orthorhombic K4P3 (Cmcm, no. 63)
functional: PBE+D3(BJ)
remark: doubtful: it includes the strain energy of another functional's geometry
ΔEf: -0.42 eV atom⁻¹

stishovite (SiO2) (P42/mnm)
functional: r²SCAN
calculated bandgap: 6.48 eV
experiment: optical gap 8.75 eV (single crystal, 290 K, optical absorption threshold)

Re2S3Te (P3m1)
functional: PBEsol
DOS near EF (about ±0.2 eV): 0.802 states/eV per atom
highest spin magnetic moment among all atomic sites: 0.000 Bohr magnetons

trigonal CCrN2Ti2 (P3m1, no. 156), on the lattice of Ti2HfCN2
functional: PBE
net magnetization: 0.34 μ_B/atom

rhombohedral InO4ScZn (R3m, no. 160)
functional: PBEsol
calculated smallest valence-to-conduction band gap at the same k-point: 1.826 eV

tetragonal CGeSn2 (P-4m2, no. 115), at 2 GPa
functional: LDA
V/N: 21.1 Å³/atom

rhombohedral MgO6Ti2Zn (R3, no. 146)
functional: PBE
remark: doubtful
conduction-band effective mass: 3.14 m0

orthorhombic ordered Si2.5Ge0.5C2 (Imm2, no. 44), -2% uniaxial strain along [010]
functional: PET-OMat-S (machine-learned potential)
V/N: 11.9 Å³/atom

rhombohedral CHfN4Zr4 (R-3m, no. 166), +2% biaxial strain in the (11-20) plane
functional: LDA
cell length c: 40.13 Å
mass density: 8.435 g/cc
mean nearest-neighbour distance: 2.265 Å
minimum first-shell distance around Zr: 2.267 Å
maximum first-shell Zr–neighbour separation r_max: 2.356 Å
εzz (z normal to the (11-20) plane): -1.278 %

triclinic B6Cr4O15 (P1, no. 1)
functional: PBE+U
V/N: 11.2 Å³/atom

trigonal FLi2 (P-3m1, no. 164), +1.6% uniaxial strain along [11-20]
functional: optB88-vdW
remark: doubtful
DOS near EF (about ±0.2 eV): 0.133 states/eV per atom

CuAlAs2P2 (C2), -1.5% biaxial strain in the (001) plane
functional: PBEsol
calculated smallest valence-to-conduction band gap at the same k-point: 1.157 eV

cubic ordered Ge2.5Si0.5N4 (F-43m, no. 216), -3% biaxial strain in the (001) plane
functional: PBE
conduction-band effective mass: 0.38 m0

tetragonal ordered Sn0.5Ge0.5N (I-42d, no. 122)
functional: PET-MAD-S 1.6 (machine-learned potential)
lowest optical phonon frequency at Γ (imaginary shown as negative): -249.6 cm^-1

orthorhombic Ge2Si2TiV (F222, no. 22), -1.6% uniaxial strain along [100]
functional: PBE
maximum first-shell Si–neighbour separation r_max: 2.824 Å
average Poisson strain: 0.268 %

Rb2KFeF6 (Fm-3m), on the lattice of Rb2KScF6
functional: PBEsol
mean nearest-neighbour distance: 2.259 Å
average of the 6 shortest interatomic distances from the Fe site: 1.950 Å